DFT results

formula  symmetry  experimental value  method  result
WTe₂I  No. 59  -  HSE06  calculated VBM–CBM gap 0.00 eV
ZrMnZn11  C2/m  -  r2SCAN  density of electronic states at εF 0.25 per eV per atom
Y₄PtAsSe₂  No. 10  -  r2SCAN  mean interband ε″ (800–2500 nm) 15
Mn₂CuAl₃  No. 123  -  r2SCAN  partial DOS of Mn 3d states at EF per eV and Mn atom 0.62; partial DOS of Cu 3d states at EF per eV and Cu atom 0.046; partial DOS of Al 3p states at EF per eV and Al atom 0.18
Sr₃Al₂Si₂  No. 71  volume 26.64 Å³/atom (diffraction)  r2SCAN  atomic volume 28.0 Å^3/atom
K₂Zn₂Be₃F₁₂  No. 198  -  r2SCAN shifted to the HSE06 gap  optical absorption edge at 10 μm⁻¹ (direct transitions only) 9.87 eV; direct contribution to the absorption coefficient at 589 nm 0.00 per μm; η_max of an ideal 0.5 μm thick solar cell (direct transitions only) 0.0 %
Sr₁₂Zn₆In  No. 204  -  r2SCAN  G 9.6 GPa; Young's modulus E 24.6 GPa; lateral contraction ratio ν 0.28; mass density 3.67 g cm⁻³; bulk modulus of elasticity 18.8 GPa; universal elastic anisotropy index 0.17
Cu₂Te₃  No. 12  -  r2SCAN+rVV10  density of electronic states at εF 0.38 per eV per atom
Lu2Ti2O7  P21  -  r2SCAN  electron DOS effective mass 4.9 m0; effective density of states for electrons at T = 300 K 2.7e+20 cm^-3; energy offset of the second conduction band from the first 0.03 eV; mh 4.5 m0; valence band DOS mass 4.3 m0; Nv at 300 K 2.2e+20 cm^-3
szmikite (MnSO₄·H₂O)  -  -  r2SCAN+U  unsigned quadrupole coupling constant (QCC) of H 0.222 MHz; highest-frequency H NQR line 0.171 MHz; Vzz at the S nucleus -1.07 ×10²¹ V/m²; ηQ(S) 0.88; unsigned quadrupole coupling constant (QCC) of S 1.80 MHz; highest-frequency S NQR line 1.01 MHz
Ca3AgAu6Ge4  Imm2  -  r2SCAN  avg. Bader vol. (Ca) 13.6 Å³; avg. Bader vol. (Ag) 18.8 Å³; avg. Bader vol. (Au) 24.0 Å³; avg. Bader vol. (Ge) 19.2 Å³
Hf₂TiPd₄Sb₄  No. 6  -  r2SCAN  net magnetization 0.00 μB/atom